Task: estimate the r2SCAN0 result for Si.
Answer: cell length a 5.427 Å
As measured, it has a = 5.431 Å (crystalline).

Q: What does revTPSS give for c-Zr3N4 (space group I-43d)?
A: The cell length a is 6.747 Å.
When it is measured, a = 6.74 Å (powder).

Task: estimate the PBE result for BiSeI (space group Pnma) (remark: it relaxed far from the starting structure).
Answer: cell length a 8.825 Å, b 4.253 Å and c-axis lattice parameter 12.113 Å
As measured, it has a = 8.697, b = 4.221, c = 10.574 Å (293 K, diffraction, on the paper's own axes).

Task: estimate the BLYP result for intermetallic Nb5Ga3 (space group I4/mcm).
Answer: cell length a 10.488 Å and c-axis lattice parameter 5.155 Å
As measured, it has a = 10.32, c = 5.06 Å (W5Si3 type).

Task: estimate the r2SCAN+D4 result for lead hafnium oxide (PbHfO3) (space group Pbam).
Answer: cell length a 5.852 Å, b 11.714 Å and c-axis lattice parameter 8.171 Å
Measurements on it find a = 5.858, b = 11.722, c = 8.225 Å (diffraction, on the paper's own axes).

Task: estimate the revTPSS result for Heusler Ru2MnSi (space group Fm-3m).
Answer: cell length a 5.853 Å
Experiment gives it a = 5.887 Å (L21, 298 K).

Q: What does vdW-DF3-opt2 give for alpha-MoMnO4 (space group C2/m)?
A: The cell length a is 10.425 Å, the b is 9.422 Å, the c-axis lattice parameter is 7.122 Å and the crystallographic angle β is 107.06 degrees.
As measured, it has a = 10.469, b = 9.516, c = 7.143 Å (single crystal, single-crystal X-ray diffraction, on the paper's own axes).

Task: estimate the revTPSS result for delafossite InCuO2.
Answer: cell length a 3.314 Å and c-axis lattice parameter 17.410 Å
Experiment gives InCuO2 (R-3m) a = 3.29, c = 17.39 Å (3-layer polytype, powder).

Q: What does BLYP give for layered monoclinic GeS2 (remark: it relaxed far from the starting structure)?
A: The cell length a is 7.061 Å, the b is 17.236 Å, the c-axis lattice parameter is 23.948 Å and the crystallographic angle β is 92.21 degrees.
As measured, it has a = 6.695, b = 16.037, c = 11.423 Å (monoclinic layered, single crystal, 300 K, single-crystal X-ray diffraction, on the paper's own axes).

Task: estimate the optB86b-vdW result for aragonite-type PbCO3.
Answer: cell length a 6.080 Å, b 5.208 Å and c-axis lattice parameter 8.520 Å
Measurements on it find a = 5.19 Å (oP20, on the paper's own axes).

Q: What does LDA give for KPb2Cl5 (space group P21/c)?
A: The cell length a is 8.621 Å, the b is 7.688 Å, the c-axis lattice parameter is 12.169 Å and the crystallographic angle β is 89.95 degrees.

Task: estimate the vdW-DF-cx result for rocksalt EuS (space group Fm-3m).
Answer: cell length a 5.753 Å
Experiment gives it a = 5.968 Å (rocksalt, 298.15 K).

Q: What does HSE06+D3 give for pyrite-type MnTe2 (space group Pa-3) (remark: D3 may have made this false)?
A: The cell length a is 6.818 Å.
When it is measured, a = 6.94 Å (cP12).

Task: estimate the MS2 result for intermetallic LaAu (space group Pnma).
Answer: cell length a 7.587 Å, b 4.814 Å and c-axis lattice parameter 5.861 Å
In the lab, LaAu (Pnma) shows a = 7.605 Å (single crystal, 295 K, single-crystal X-ray diffraction, on the paper's own axes).

Task: estimate the SCAN result for thallium telluride (Tl2Te) (space group C2/c).
Answer: cell length a 15.964 Å, b 9.065 Å, c-axis lattice parameter 31.560 Å and crystallographic angle β 99.78 degrees

Task: estimate the r2SCAN result for zinc-blende InAs (space group F-43m).
Answer: cell length a 6.109 Å
As measured, it has a = 6.057 Å (300 K).

Q: What does vdW-DF-cx give for C15 V2Hf (space group Fd-3m)?
A: The cell length a is 7.224 Å.
When V2Hf (Fd-3m) is measured, a = 7.382 Å (polycrystal, 295 K, powder X-ray diffraction).

Task: estimate the AM05 result for InTi2C MAX phase.
Answer: cell length a 3.104 Å and c-axis lattice parameter 14.039 Å
In the lab, InTi2C (P63/mmc) shows a = 3.13, c = 14.06 Å (MAX phase).

Q: What does revPBE+D3 give for Ba2B10O17 (space group P-1)?
A: The cell length a is 6.773 Å, the b is 9.945 Å, the c-axis lattice parameter is 10.197 Å, the unit cell angle ∠(b, c) is 76.39 degrees, the crystallographic angle β is 83.00 degrees and the γ is 73.42 degrees.

Task: estimate the LAK result for karrooite (Ti2MgO5).
Answer: cell length a 3.740 Å, b 9.774 Å and c-axis lattice parameter 10.075 Å
When it is measured, a = 3.745, b = 9.728, c = 9.99 Å (diffraction, on the paper's own axes).

Q: What does optB88-vdW give for ThOTe (space group P4/nmm)?
A: The cell length a is 4.148 Å and the c-axis lattice parameter is 7.665 Å.
Experiment gives it a = 4.11, c = 7.52 Å.

Q: What does vdW-DF-cx give for AgPdI3O9 (space group P-1)?
A: The cell length a is 7.181 Å, the b is 8.058 Å, the c-axis lattice parameter is 8.362 Å, the unit cell angle ∠(b, c) is 63.70 degrees, the crystallographic angle β is 76.55 degrees and the γ is 82.79 degrees.

Q: What does HSE06+D3 give for Dy3Ga5O12 (space group Ia-3d)?
A: The cell length a is 12.180 Å.
In the lab, it shows a = 12.32 Å (garnet).

Task: estimate the rev-vdW-DF2 result for cubic vacancy-ordered double perovskite Rb2TeI6.
Answer: cell length a 11.587 Å